{"formula": "alpha-Cl3Ti", "xc": "LDA", "remark": "doubtful: it includes the strain energy of another functional's geometry", "E_form [eV per atom]": -1.82, "expt.": "formation enthalpy = -721.3 kJ/mol (powder, 298.15 K, solution calorimetry combined with heat of formation of TiCl4(liq))"}